monoclinic In2Ga4SeS5 (space group Cm) (+5.4% shear deformation between [010] and [100]) was studied in r²SCAN+D3(BJ), where its electron effective mass equals 0.20 electron masses.

monoclinic HfCrNb2C4 (space group C2/m) was studied in MACE-MPA-0 (machine-learned potential), where its bulk modulus equals 268 GPa.

monoclinic C5H10N2O5 (space group C2/c) (0.5 GPa) was studied in vdW-DF2 (remark: doubtful), where its hole mass (harmonic mean over directions) equals 8.267 m_e.

Within DFT (LDA), rhombohedral RbYO2 (space group R-3m) (+3.38% shear deformation between [11-20] and [1-100]) (remark: doubtful) is found to have a hole mass (harmonic mean over directions) of 0.998 m_e.

Within PBEsol+D3(BJ), LiCd2GaS4 (space group I-4) is found to have a hole mass (harmonic mean over directions) of 0.487 m_e.

orthorhombic Mo2TiCrN4 (space group Imma) was studied in BEEF-vdW (remark: doubtful: it includes the strain energy of another functional's geometry), where its formation energy equals -0.54 eV per atom.

K3Li2Nb5O15 (space group P4/mbm) (+1.5% biaxial strain in the (110) plane) was studied in hybrid DFT (HSE06), where its theoretical band gap equals 3.03 eV. Experimentally, unstrained K3Li2Nb5O15 (P4bm) has a band gap of 3.2 eV (298 K).

Within PET-MAD-S 1.6 (machine-learned potential), tetragonal MgZrCd (space group P4/nmm) (remark: doubtful: it relaxed to a cell whose proportions differ from the given one's by over 8%) is found to have an elastic constant C44 of 55.39 GPa, a Poisson's ratio (Hill average) of 0.360, a longitudinal speed of sound in a polycrystal of 3.839 km/s, a transverse speed of sound in a polycrystal of 1.798 km/s and an elastic Debye temperature of 215.8 K.

Within PET-OMat-S+D3(BJ) (machine-learned potential), triclinic C2H6N10S2 (space group P-1) (6 GPa) is found to have a volume of 8.8 Å³ per atom.

Within DFT (r2SCAN), orthorhombic TiRuSi (space group Pnma) ((001)-plane biaxial strain: -4.5%, cell clamped out of plane) is found to have a density of states within about 0.4 eV of the Fermi level of 0.449 states/eV per atom, an energy relative to the unstrained cell of 81.36 meV/atom and a mean in-plane stress, positive in tension of -22.55 GPa.

tetragonal Na2UO4 (sodium monouranate) (space group I4/mmm) was studied in DFT (PBEsol), where its volume equals 15.6 Å³ per atom. As measured, Na2UO4 (Pccn) has a volume of 14.49 Å³/atom (diffraction).

Within PBE0, tetragonal FeGaAl (space group I4mm) (4 GPa) is found to have a theoretical band gap of 1.81 eV.

orthorhombic MnFe2Ni2Ir7 (space group Cmm2) was studied in hybrid DFT (HSE06), where its theoretical band gap equals 0.00 eV.

Within DFT (LDA), tetragonal CsLaGe2O6 (space group P4/mmm) is found to have a density of states within about 0.2 eV of the Fermi level of 0.137 states/eV per atom.

tetragonal Nb3Al (triniobium aluminide) (space group P4/mmm) (+1.5% shear deformation between [110] and [001]) was studied in PBEsol+DMFT, where its largest lasting moment of a d shell in the paramagnet equals 0.093 μB, its largest instantaneous moment of a d shell equals 1.752 μB and its mass enhancement of the quasiparticles equals 1.105.

Within hybrid DFT (HSE06), cubic Sr2RuAlO6 (space group Fm-3m) (remark: not the ground state) is found to have a largest spin moment on one atom of 2.065 μB.

Within PET-OMat-S (machine-learned potential), orthorhombic ZrMnPt2 (space group Pmmm) (remark: not the ground state) is found to have a volume of 16.0 Å³ per atom.

Within hybrid DFT (HSE06), chalcopyrite copper aluminium disulphide ((001) in-plane biaxial strain of +1%) is found to have a theoretical smallest direct gap of 3.156 eV, a hole mass (harmonic mean over directions) of 0.801 m_e, an energy relative to the unstrained cell of 0.801 meV/atom and a mean in-plane stress, positive in tension of 0.658 GPa. Measurements on unstrained CuAlS2 (I-42d) find a hole mass of 1.1 m_e (single crystal, heavy holes, topmost valence band V1, from exciton translation mass 1.0-1.3, exciton reflectivity analysis). Measurements on unstrained CuAlS2 (chalcopyrite, I-42d) find a band gap of 3.5 eV (direct).

Within DFT (r2SCAN), hexagonal TaWGe (space group P-62m) is found to have a formation energy of -0.16 eV per atom.

Within DFT (PBEsol), Pt2In (space group P63/mmc) (+1% biaxial strain in the (0001) plane) is found to have a density of states within about 0.2 eV of the Fermi level of 0.343 states/eV per atom, an energy relative to the unstrained cell of 4.425 meV/atom and a mean in-plane stress, positive in tension of 4.136 GPa.

rhombohedral NbVRu3Si2 (space group R3m) was studied in PET-OMAD-S (machine-learned potential), where its elastic constant C44 equals 91.13 GPa, its Poisson's ratio (Hill average) equals 0.311, its longitudinal speed of sound in a polycrystal equals 6.570 km/s, its transverse speed of sound in a polycrystal equals 3.441 km/s and its elastic Debye temperature equals 472.1 K.

Within DFT (r2SCAN), rhombohedral Li3PtPd8 (space group R-3m) is found to have a volume of 16.8 Å³ per atom.

rhombohedral B5P2NSb2 (space group R3m) was studied in DFT (PBEsol), where its volume equals 13.0 Å³ per atom.

Within DFT (r2SCAN), cubic RuPd3 (space group Pm-3m) is found to have a bulk modulus of 222 GPa.